Computed values

| Compound | Space group | Case | Method | Result | measured |
|---|---|---|---|---|---|
| C4CrTi3 | Pm-3m | non-spin-polarized | r2SCAN | theoretical E_gap 0.0 eV | - |
| NASICON-type Fe2Na3O12P3 | C2/c | - | r²SCAN+U | highest magnetic moment on any atom 4.00 μ_B; magnetic polarization J 0.00 T; lowest energy among non-FM spin configurations, referenced to FM -21 meV per magnetic atom | - |
| Al2Te5 | I4/m | - | r²SCAN+rVV10 | volume 32 Å^3/atom | - |
| MgTe2Zn | I-42d | - | r2SCAN | volume 31 Å^3/atom | - |
| HgSe4SnTl2 | C222 | - | r²SCAN+rVV10 | compression modulus 37 GPa | - |
| Br3I3Rb2 | P2_1/m | - | r²SCAN+rVV10 | enthalpy of formation -1.0 eV per atom | - |
| HfNiZr | P4_2/mcm | - | PBE | crystallographic density Dx 9.97 g cm⁻³; decomposition energy ΔEd (compound minus competing phases) 4 meV/atom; cohesive energy of the solid 6.12 eV per atom; DOS at the Fermi level 1.03 per eV per atom | - |
| H6MgMnV | P4/nmm | - | r2SCAN | highest magnetic moment on any atom 1.86 μ_B; magnetic polarization J 0.38 T; absolute value of the spin polarization at EF 100 %; lowest energy among non-FM spin configurations, referenced to FM 13 meV per magnetic atom | - |
| Cs2LiSb2Y | P-4m2 | - | r2SCAN | crystallographic density Dx 4.29 g cm⁻³; decomposition energy ΔEd (compound minus competing phases) -23 meV/atom; cohesive energy of the solid 2.94 eV per atom | - |
| C2N2Se2 | P2_12_12 | - | r²SCAN+D4 | crystallographic density Dx 2.89 g cm⁻³; decomposition energy ΔEd (compound minus competing phases) 613 meV/atom | - |
| F3W | C2/m | - | HSE06+D3 | volume 13 Å^3/atom | - |
| O6RuSe2 | P-1 | - | r2SCAN | enthalpy of formation -0.8 eV per atom | - |
| Cu2MnTe2 | R-3m | - | HSE06 | theoretical E_gap 0.7 eV | - |
| CsLi3Zn2Se4 | I-4m2 | - | HSE06 | theoretical min. direct gap 3.03 eV | - |
| CdPtSc | Cmcm | - | r2SCAN | magnetic moment 0.0 μB/atom | - |
| As3In4Sb | I-42m | - | r2SCAN | volume 30 Å^3/atom | - |
| Ba2Ni2O5 | C2 | - | r2SCAN | highest magnetic moment on any atom 1.04 μ_B; magnetic polarization J 0.00 T; lowest energy among non-FM spin configurations, referenced to FM -12 meV per magnetic atom | - |
| CaGeSr | Pnma | - | r2SCAN | enthalpy of formation -0.6 eV per atom | - |
| Cs2N2SZn3 | P2_1 | - | r2SCAN | theoretical E_gap 0.3 eV | - |
| CeTe2 | P4/nmm | - | PBE | highest magnetic moment on any atom 0.94 μ_B; magnetic polarization J 0.00 T; absolute value of the spin polarization at EF 0.0 %; lowest energy among non-FM spin configurations, referenced to FM -16 meV per magnetic atom | ordered moment 0.98 μB (for Ce, neutron powder diffraction) |
| Cl6Cs2CuMn | C2/m | - | r²SCAN+U+rVV10 | volume 27 Å^3/atom | - |
| CsCu3Lu2Se5 | Cmcm | - | r2SCAN | theoretical E_gap 1.5 eV | - |
| LiCuGa2O4 | Pc | - | r²SCANh | volume 11 Å^3/atom | - |
| Tl2Pb2Te3 | Fdd2 | - | r²SCAN+rVV10 | magnetic moment 0.0 μB/atom | - |